Computed values

We ran DFT-r2SCAN on the Ca-Ru-Zn compound Ca₂RuZn₃ (R3̄m) and found that its formation energy from the elements is -0.26 eV per atom.
When the Al-Rh-Ga compound Al₃RhGa₂ (Immm) is calculated with MACE-MPA-0 (machine-learned potential), the lowest optical phonon frequency at Γ (imaginary shown as negative) is 52.58 cm^-1.
When Ca₂S₃TeTh (Amm2) is calculated with SevenNet-0 (machine-learned potential), the transverse acoustic velocity vT in polycrystalline form is 2.011 km/s and the Debye temperature derived from elastic moduli is 216.6 K.
We ran RPA@r²SCAN on TaNbPd4 (C2/m) and found that its formation energy referenced to the Immm phases of TaPd₂ and NbPd₂ is -11.39 meV/atom.
We ran DFT-r2SCAN on Al₂AsBi₃GaIn (Pm) (2 GPa) and found that its average volume per atom is 29.9 A^3/atom.
When LaIn2BiS4 (P2/m) is calculated with B3PW91, the calculated E_gap is 1.26 eV.
When TiAuGa (F-43m) (-1.2% biaxial strain in the (001) plane) is calculated with MS2, the average volume per atom is 18.1 A^3/atom.
When zirconium iridium nickel silicide (ZrIrNiSi₂) (I4̄m2) is calculated with DFT-r2SCAN, the calculated E_gap is 0.00 eV.
We ran rSCAN on Ba2HfPtO6 (Fm-3m) and found that its average volume per atom is 13.6 A^3/atom.
We ran DD-r²SCANH on ordered SrS₀.₈Te₀.₂ (I4/m) and found that its calculated E_gap is 3.91 eV.
When B2 AlRu (Pm3̄m) is calculated with DFT (LDA), the highest Gamma-point phonon wavenumber of the calculated cell is 349.1 cm^-1, the VRH Poisson's ratio is 0.281, the polycrystalline longitudinal elastic wave velocity vl is 6.900 km/s, the transverse acoustic velocity vT in polycrystalline form is 3.809 km/s and the Debye temperature derived from elastic moduli is 538.2 K. Experiment gives it a Poisson's ratio of 0.28 (polycrystal, experimental column of Table 8).
We ran r²SCAN+D3(BJ)-ATM on ScPt2Al (P63/mmc) and found that its formation energy from the elements is -1.26 eV per atom.
When europium iron germanide (EuFeGe₃) (I4mm) is calculated with DFT-HSE06 (remark: doubtful), the formation energy from the elements is -0.19 eV per atom.
When Cd2Sb2O7 (C2/m) is calculated with DFT-HSE06, the K0 is 88 GPa.
We ran r²SCAN+D3(BJ) on S₂Se₄Sn₂Zr (P3m1) (uniaxially strained by -1.2% along [0001]) (remark: without LO-TO splitting) and found that its top zone-centre optical mode is 324 cm^-1.
When the Ca-Cd-Ag compound Ca₈Cd₃Ag (P422) (keeping the Ca₈Zn₃Ag lattice) is calculated with DFT-PBEsol, the lowest optical phonon frequency at Γ (imaginary shown as negative) is 23.27 cm^-1.